DFT results

1. Zn2Ge2As3P in C2: r²SCAN lattice thermal conductivity along the most conductive direction at room temperature (BTE, r2SCAN) 19.68 W/mK
2. Sr4Sb2Se in I-42d, carriers: both: HSE hole Fermi surface complexity factor (HSE06) 0.8, assured hole Fermi surface complexity factor (HSE06) 0.8, smallest HSE06 direct gap between the top two valence bands near the band edge 0.16 eV, larger of the conduction- and valence-band DOS effective masses from HSE06 0.39 m_e
3. Ti4Pd in I4/mmm: r²SCAN theoretical density 5.98 g/cm^3, decomposition energy (negative if stable) 40 meV atom⁻¹, cohesive energy per atom 4.80 eV atom⁻¹, DOS at the Fermi level 0.87 per eV per atom
4. PdMgCl4 in P-1, #2: r²SCAN calculated E_g (direct) 1.46 eV
5. ordered Ta0.75Nb0.25Tc in Im-3m, #229, spin-orbit: if heavy: the bands' velocities (r2SCAN, with PBEsol's spin-orbit correction) unscreened free-carrier plasma energy (r2SCAN meta-GGA, any SOC correction included) 5.32 eV
6. Zn5Ga12O2N14 in Imm2, temperature: 300: HSE HSE06 lattice thermal conductivity κ_lat in the c direction at room temperature from the phonon Boltzmann equation 51.42 W/mK
7. La2Si3O9 in P63/m, #176: r2SCAN0 magnetic moment 0.00 Bohr magnetons per atom
8. beta-Ga2O3 in C2/m: HSE calculated E_g (direct) 4.17 eV, calculated energy gap including spin-orbit interaction 4.17 eV, theoretical density 5.91 g/cm^3, decomposition energy (negative if stable) -315 meV atom⁻¹; vs experiment: smallest direct gap = 4.9 eV (β, ARPES), band gap = 4.8 eV (approximate), density = 5.88 g/cm³ (β, X-ray density)
9. NiCo2Zr2YSb3 in P3m1, #156: r²SCAN volume per atom 19.4 Å^3/atom
10. Bi2Mg2Na in P-3m1, #164: r2SCAN+rVV10 G-modulus 5.3 GPa, Young's modulus 14.8 GPa
11. Co7Ni8Ga in Cmmm: r²SCAN volume per atom 10.8 Å^3/atom
12. Al2InSb3 in Cc, #9: a model fitted to full electron-phonon transport (PBEsol, on bands fitted to HSE06's, with spin-orbit coupling) highest direction-averaged hole power factor (PF), modeled by a fit to full matrix elements 26 μW/(cm K²)
13. P2O5 in P41212: r²SCAN volume per atom 10.0 Å^3/atom; vs experiment: P2O5 (Pnma): volume = 11.69 Å³/atom (diffraction)
14. Ni3CuO6 in Cmmm, #65: r2SCAN+DMFT at 600 K, paramagnetic, with an assumed rate for phonons dc resistivity ρ at T = 600 K (DMFT) 231 uOhm cm
15. Bi6CeO12 in P-1, #2: r²SCAN volume per atom 15.7 Å^3/atom
16. ordered HgAs0.75P1.25 in P1, #1: HSE calculated VBM–CBM gap 0.96 eV
17. Sc3P2S in P-3m1, (01-13) surface: r²SCAN surface energy σ 0.95 J m-2
18. silver gallium telluride in I-42d, #122, temperature: 600, bands: hse06, carriers: holes, doping: 19: AMSET without the carriers' screening of phonons (r2SCAN's bands fitted to HSE06's, with spin-orbit coupling) μ_h (AMSET, 600 K) 58 cm²/Vs, second-best-axis μ_p at 600 K computed with AMSET 53 cm²/Vs, POP share of the total hole scattering rate at 600 K (pure crystal) 92 %, hole POP scattering rate at 600 K (undoped crystal) 57.4 per ps, hole drift mobility μ computed using AMSET at a carrier density of 10¹⁹ cm⁻³ and 600 K 43 cm²/Vs, AMSET electrical conductivity at 600 K for a hole concentration of 10¹⁹ cm⁻³ 69 S/cm
19. Te3Se3 in Cm, #8, (22-1)-oriented surface: r2SCAN+rVV10 (remark: perhaps lowered by a distortion) surface energy σ 0.10 J m-2
20. LiBa3Nb2O11B2F in Amm2, #38: PBEsol, of the electrons alone, at long wavelengths index of refraction (n) 2.025, refractive index anisotropy (Δn) 0.136
21. cobalt digermanide in Fm-3m, #225: GGA-PBEsol volume per atom 14.6 Å^3/atom
22. ordered WTe0.5S1.5 in Cm, #8: r2SCAN+rVV10 magnetic moment 0.00 Bohr magnetons per atom
23. DyGa2Sn14 in F-43m: phonons alone in r2SCAN, at 300 K mean free path of conduction electrons at room temperature with the r2SCAN meta-GGA 6.0 nm
24. VAlK6O6 in Cm, #8: r2SCAN+U G-modulus 19 GPa, Young's modulus 50 GPa